Compound & Symmetry & Case & Theory & Remark & Theoretical band gap [eV] & observed \\
\hline
CsSrBi & P4/nmm & - & DFT-HSE06 & - & 1.32 & - \\
Rb$_{2}$NbSeCl$_{5}$ & #107 & at a pressure of 6 GPa & DFT (LDA) & - & 1.11 & - \\
HfTa$_{2}$Pt$_{2}$S$_{10}$ & #12 & biaxially strained by +0.75% in the (100) plane & rVV10 & - & 0.00 & - \\
NiPtGe & #216 & in the unit cell of PdPtGe & PBEsol+DMFT & - & 0.00 & - \\
MgZn$_{3}$S$_{2}$Se$_{2}$ & #160 & -1% [0001] uniaxial strain & DFT (LDA) & - & 1.35 & - \\
W2IrCo & P4/mmm & - & DFT-HSE06 & - & 0.00 & - \\
MoMgZn$_{2}$ & #123 & - & DFT-HSE06 & - & 0.00 & - \\
B$_{2}$CS & #122 & - & GW (G0W0@HSE06) & - & 2.58 & - \\
CdI2-type vanadium ditelluride & - & shear strain of +6.75% between the [1$\bar{1}$00] and [11$\bar{2}$0] directions & PBEsol+DMFT & - & 0.00 & - \\
Pd3FeZn2 & P4/mmm & - & r²SCAN+SOC & - & 0.00 & - \\
Nb$_{3}$W & #223 & shear strain of +2.25% between the [001] and [110] directions & DFT-HSE06 & - & 0.00 & - \\
BNbO$_{4}$ & #216 & (001) in-plane biaxial strain of +2%, no out-of-plane cell relaxation & HSEsol & - & 5.77 & - \\
Al2Te5 & Cmc21 & - & r²SCANh+SOC & - & 1.59 & - \\
Cr8Al3C & P422 & - & rSCAN & - & 0.00 & - \\
WP (tungsten phosphide) & #109 & - & DFT-PBEsol & - & 0.00 & WP (Pnma): band gap 0 eV (a metal, no gap) \\
Gd2S3-type Y2O3 & Pnma & - & B3LYP+SOC & - & 4.70 & Y2O3 (Ia-3): band gap 5.6 eV (approximate) \\
FeBe$_{3}$ & #123 & - & rVV10 & not the ground state & 0.00 & - \\
ε-indium monoselenide & #187 & +1% [11$\bar{2}$0] uniaxial strain & RS-DDH & - & 1.13 & unstrained InSe (P-6m2): band gap 1.31 eV (4 K, near-band-edge photoluminescence peak) \\
ramsdellite titanium dioxide & #62 & in the unit cell of ZrO$_{2}$ & DFT-HSE06 & - & 4.27 & TiO2 (TiO2(B)): band gap 3.0 eV (n-type) \\
AgAlSe2 & I-42d & on the lattice of AgAlS2 & DFT-HSE06 & - & 2.85 & unstrained AgAlSe2 (chalcopyrite, I-42d): band gap 2.55 eV \\
tausonite (strontium titanate) & - & shear strain of +2.25% between the [110] and [001] directions & DFT-HSE06 & - & 3.25 & unstrained SrTiO3 (perovskite, Pm-3m): band gap 3.25 eV (indirect) \\
BaSi$_{4}$O$_{9}$ & #5 & in the unit cell of PbSi$_{4}$O$_{9}$ & DSH & - & 8.58 & - \\
Ga2AlB2N5 & R3m & - & TASK & - & 3.88 & - \\
V4GaSn & P4/mmm & - & DFT-PBEsol & - & 0.00 & - \\